Computed values

| formula | space group | expt. | theory | remark | cell volume per atom [Å³ per atom] |
|---|---|---|---|---|---|
| MnAuO3 | P21/m | - | PET-OMat-S (machine-learned potential) | not the ground state | 13.7 |
| K2NiF4-type strontium orthotitanate | - | volume = 13.58 Å³/atom (diffraction) | r²SCAN | - | 13.7 |
| AgLiMnAsTe4 | I-4 | - | PBEsol | - | 29.7 |
| CaY3 | P63/mmc | - | r²SCAN | - | 34.9 |
| ordered Cu2ZnAl1.75Ga0.25 | Fmm2 | - | r²SCAN | - | 14.4 |
| CaIr2Sn2 | P4/nmm | - | r²SCAN | - | 21.4 |
| ordered Hf0.5Zr0.5SeH2 | Pm | - | PBEsol | - | 11.8 |
| Au4AgIn | C2/m | - | N12 | - | 17.9 |
| Pt2Al3 | C2/m | - | PBEsol | - | 15.9 |
| NiSe | P42/mnm | NiSe (P63/mmc): volume = 15.51 Å³/atom (diffraction) | PET-OMat-S (machine-learned potential) | - | 19.3 |
| ZrGeO4 (zirconium germanate) | I41/a | volume = 10.41 Å³/atom (diffraction) | SevenNet-0 (machine-learned potential) | - | 10.8 |
| ScZrP2 | P4/mmm | - | PBEsol | - | 17.9 |